Calculated properties

HSE06 gives Ge₉As₂Te₉ in R3m a computed band-gap energy of 0.00 eV.

r2SCAN predicts that V₃Re₃FeSi in R3m has a G of 141 GPa and a modulus of elasticity of 358 GPa.

r2SCAN predicts that RbLu(SO₄)₂ in P-3m1 has a ρ of 3.72 g/cc, a decomposition energy ΔE_d (compound minus competing phases) of 13 meV atom⁻¹ and a cohesion energy of 5.04 eV/atom.

r2SCAN+U predicts that CuNiO₂ in C2 has a ρ of 6.75 g/cc and a decomposition energy ΔE_d (compound minus competing phases) of 49 meV atom⁻¹.

r2SCAN+rVV10 predicts that V₃Si₄O₁₀F₂ in C2/m has a ρ of 3.40 g/cc and a cohesion energy of 6.29 eV/atom.

DD-r2SCANH with spin-orbit coupling predicts that Ba₂Be₂HfO₆ in C222 has an E_g^dir − E_g (DD-r2SCANH) of 0.20 eV.

PBE predicts that SrB₂Se₄ in Cccm has a mean atomic volume of 23.2 Å3/atom.

PBE gives LaBiCu2S4 in P21 an E_form of -0.85 eV/atom.

HSE06 gives Li₂Si₂O₅ (LS2) in Ccc2 a computed band-gap energy of 7.13 eV.

HSE06 predicts that TlBF₄ (thallous tetrafluoroborate) in F-43m has a computed lowest direct bandgap of 7.58 eV, a ρ of 2.24 g/cc and a decomposition energy ΔE_d (compound minus competing phases) of 54 meV atom⁻¹.

HSE06 predicts that Rb₄MoO₄(O₂) in P1 has a computed band-gap energy of 2.79 eV.

HSE06 predicts that beta-Fe2O(PO4) in I41/amd has a maximum local moment m_max of 3.89 Bohr magnetons, a net magnetization of 0.03 T and an E(lowest non-FM order) − E(FM) of -52 meV per magnetic atom. In the lab, Fe2O(PO4) (Pnma) shows an ordered moment of 4.22 μB (for Fe, the larger of two iron sites, at 12.1 K).

r2SCAN gives TiFe₄As₂ in P4₂/mnm a ρ of 7.36 g/cc, a decomposition energy ΔE_d (compound minus competing phases) of 134 meV atom⁻¹, a cohesion energy of 4.36 eV/atom and a N(E_F) of 0.63 per eV per atom.

r2SCAN+rVV10 gives BaO2 in Cmcm a mean atomic volume of 16.5 Å3/atom. As measured, BaO2 (I4/mmm) has a volume of 16.52 Å³/atom (diffraction).

PBE predicts that Hf3InB in Pm-3m has a magnetic moment per atom of 0.00 μB per atom.

PBE predicts that NaCl (common salt) in P4₂/mnm has an E_form of -1.78 eV/atom. Experimentally, NaCl (Fm-3m) has a formation enthalpy of -412.6 kJ/mol (298 K).